1. Mn$_4$Y$_3$CaSrK$_3$O$_{16}$ (space group P2$_1$/m): r²SCAN G-modulus 64 GPa, Young's modulus 163 GPa
2. low-temperature phase MnBi (space group P63/mmc): r²SCAN G-modulus 26 GPa, Young's modulus 66 GPa
3. Nb$_2$SnSeS$_4$ (space group P-1): r2SCAN+rVV10 G-modulus 17 GPa, Young's modulus 46 GPa
4. Zr4VMoC2N2 (space group Pmma): r²SCAN G-modulus 155 GPa, Young's modulus 383 GPa
5. Pb$_2$BaF$_6$ (space group P-3m1): r2SCAN+U G-modulus 24 GPa, Young's modulus 65 GPa
6. Cs4Mo4(TeO4)(SO4)7 (space group P3): r2SCAN+U G-modulus 18 GPa, Young's modulus 43 GPa
7. cubic CaGeO$_3$ perovskite (space group Pm-3m): r2SCAN+rVV10 G-modulus 139 GPa, Young's modulus 342 GPa [lab value: CaGeO3 (perovskite, Pnma): shear modulus 109 GPa (isotropic aggregate value)]
8. Co3NiSi4 (space group Pm): r²SCAN G-modulus 120 GPa, Young's modulus 298 GPa
9. Cu$_3$Sb (space group I-43d): r²SCAN G-modulus 22 GPa, Young's modulus 62 GPa
10. Co$_4$Th$_7$Ge$_2$Si$_7$ (space group Cmmm): r²SCAN G-modulus 53 GPa, Young's modulus 136 GPa
11. Sr$_5$BaO$_6$ (space group C2/m): r²SCAN G-modulus 54 GPa, Young's modulus 135 GPa
12. VFeO$_4$ (space group P-1): r2SCAN+U G-modulus 19 GPa, Young's modulus 44 GPa
13. CuInSe2 (space group Pbam): r2SCAN+rVV10 G-modulus 20 GPa, Young's modulus 53 GPa [lab value: CuInSe2 (I-42d): shear modulus 21.81 GPa (polycrystal, 295 K, from pulse-echo speeds of sound), Young's modulus 58.94 GPa (polycrystal, 295 K, from pulse-echo speeds of sound)]
14. Zr$_2$Gd$_2$O$_7$ pyrochlore: r²SCAN G-modulus 95 GPa, Young's modulus 242 GPa [lab value: shear modulus 92 GPa (ultrasonic pulse-echo), Young's modulus 236 GPa (ultrasonic pulse-echo)]
15. Au$_2$PdCs$_2$ (space group Immm): r2SCAN+rVV10 G-modulus 17 GPa, Young's modulus 46 GPa
16. AlBeNaTe$_3$ (space group Cc): r2SCAN+rVV10 G-modulus 15 GPa, Young's modulus 40 GPa
17. Nb$_2$Ti$_7$N$_9$ (space group R-3m): r²SCAN G-modulus 195 GPa, Young's modulus 483 GPa
18. Na$_8$GdGa$_4$AlGe$_6$O$_{24}$B$_2$H$_8$ (space group P-4): r²SCAN G-modulus 18 GPa, Young's modulus 47 GPa
19. In$_3$BiS$_6$ (space group C2/m): r2SCAN+rVV10 G-modulus 16 GPa, Young's modulus 41 GPa
20. HfRbAsSe (space group P2$_1$/m): r²SCAN G-modulus 30 GPa, Young's modulus 75 GPa
21. PtGe$_2$Se$_6$ (space group C2/m): r2SCAN+D4 G-modulus 23 GPa, Young's modulus 57 GPa
22. WNaS$_4$ (space group P1): r2SCAN+rVV10 G-modulus 18 GPa, Young's modulus 45 GPa
23. PdNiSr$_2$B$_2$N$_2$ (space group Pccm): r²SCAN G-modulus 60 GPa, Young's modulus 152 GPa
24. Ag2GeTe2S (space group Cmc21): r2SCAN+rVV10 G-modulus 13 GPa, Young's modulus 35 GPa